Computed values

Compound, Space group, Case, Method, Volume [Å³ per atom], experimental value
γ-H₂V, -, -, DFT (PBEsol), 6.0, volume 6.49 Å³/atom (diffraction)
PtNi3Al4, P4/mmm, -, rVV10, 12.9, -
ordered Ge₀.₂₅Si₀.₇₅O₂, No. 143, at 3 GPa, DFT (PBEsol), 15.1, -
NbO₆Sr₂Zr, No. 123, at 2 GPa, DFT (PBEsol), 13.4, -
FeMn₂O₆Sb, No. 14, -, PBE+U, 11.2, -
L21 AlMn₂V, -, -, MACE-MPA-0 (machine-learned potential), 12.2, -
ordered In₀.₂₅Ga₀.₇₅Te₀.₂₅Se₀.₇₅, No. 156, "biaxial ε_∥ = +3%, (0001) plane", PET-OMat-S+D3(BJ) (machine-learned potential), 27.9, -
MoSSe, No. 8, "biaxial ε_∥ = +1%, (100) plane", PBE+D3(BJ), 18.8, -